First-principles data

Formula & Symmetry & System & Functional & Remark & Volume [Å³/atom] & experiment \\
\hline
Ti$_{3}$Co$_{2}$Cu$_{2}$ & I4/mmm & at a pressure of 6 GPa & DFT (PBEsol) & - & 12.4 & - \\
TiCo3Pt5 & Imm2 & - & r2SCAN meta-GGA & - & 14.0 & - \\
L12 YPd3 & Pm-3m & - & PET-OMAD-S (machine-learned potential) & - & 16.7 & volume = 16.89 Å³/atom (diffraction) \\
ordered Hf$_{0.5}$Ti$_{2.5}$C & Pm & - & PET-OMat-S (machine-learned potential) & - & 15.2 & - \\
LiH3N3C3O3Cl & R3m & - & HSE06 hybrid DFT & - & 12.1 & volume = 11.57 Å³/atom (298 K, diffraction) \\
CTe$_{2}$ & Pa-3 & - & DFT-LDA & - & 30.6 & - \\
Cd$_{3}$Hg$_{3}$SSe$_{5}$ & Cm & - & Stillinger-Weber (force field) & - & 27.4 & - \\
PuRh$_{3}$ & Pm-3m & (111) plane strained biaxially by +3.6% & HSE06 hybrid DFT & doubtful: the cells may be in different spin or electronic states, so their differences needn't come from the stated change & 16.7 & unstrained PuRh3 (Pm-3m): volume = 16.11 Å³/atom (diffraction) \\
ZrNi$_{2}$Al$_{5}$ & I4/mmm & - & r2SCAN meta-GGA & - & 14.4 & - \\
La$_{3}$In$_{4}$Ge$_{2}$ & C2/m & - & PET-OMAD-S (machine-learned potential) & - & 27.1 & - \\
CuScSeTe & R3m & - & SCAN+rVV10 & - & 26.5 & - \\
Ca$_{2}$Pd$_{3}$Ga & R-3m & - & SevenNet-l3i5 (machine-learned potential) & - & 19.4 & - \\
Nb$_{5}$W$_{4}$Co & P4/mmm & - & r2SCAN meta-GGA & not the ground state; doubtful & 16.3 & - \\
MgPb$_{3}$S$_{4}$ & C2/m & (001) plane strained biaxially by +2% & PET-OMat-S (machine-learned potential) & - & 25.5 & - \\
In$_{2}$B$_{4}$PSb$_{5}$ & P3m1 & - & rev-vdW-DF2 & - & 21.7 & - \\
rock-salt NbC & Fm-3m & -1.6% biaxial strain in the (110) plane & DFT (PBEsol) & - & 10.8 & unstrained NbC (Fm-3m): volume = 11.16 Å³/atom (diffraction) \\